First-principles data

ZrTiSi4 (space group Pmmn), +3% biaxial strain in the (010) plane; LDA; cell volume per atom: 15.6 Å³/atom
YSc2N3 (space group Immm, #71), P = 2 GPa; PET-OMAD-S (machine-learned potential); frequency of the lowest Γ-point optical mode (negative values denote imaginary frequencies): 193.7 1/cm
PdFePtNi9 (space group P4mm, #99); MACE-MPA-0 (machine-learned potential); ΔH_f: -0.04 eV per atom
LiGaCl4 (space group C2/m, #12), +3% strain along the [010] axis, no transverse cell relaxation; PBE+D3(BJ); mean distance to the closest neighbouring atom: 2.386 Å; shortest Ga–X distance (X in the first shell): 2.284 Å; maximum first-shell bond length around gallium: 2.485 Å
rock-salt BaSe (space group Fm-3m, #225); GW (G0W0@PBE); calculated band gap: 3.04 eV; vs experiment: band gap = 3.6 eV
MnFe (space group P4/mmm, #123); PET-OMat-S (machine-learned potential) (remark: without LO-TO splitting); ω_max(Γ): 271 1/cm
Sc3GaAl2N6 (space group Cm, #8), applied [100]–[001] shear of +1.12%; MACE-MPA-0 (machine-learned potential); E_strain: 0.391 meV atom⁻¹; stress in shear: 0.887 GPa
WMo3N4 (space group Imm2, #44), -3.6% strain along the [001] axis, no transverse cell relaxation; GGA-PBE; mean density of states in a window of roughly ±0.2 eV centred on E_F: 0.496 states/eV per atom